Computed values

| Formula | Symmetry | System | Theory | Average volume per atom [Å3/atom] | experiment |
|---|---|---|---|---|---|
| cubic TiF3 | - | - | PBEsol | 15 | TiF3 (R-3c): volume = 14.53 Å³/atom (diffraction) |
| RhNiCu3Al5 | P4mm | +1% biaxial strain in the (100) plane | HSEsol | 13 | - |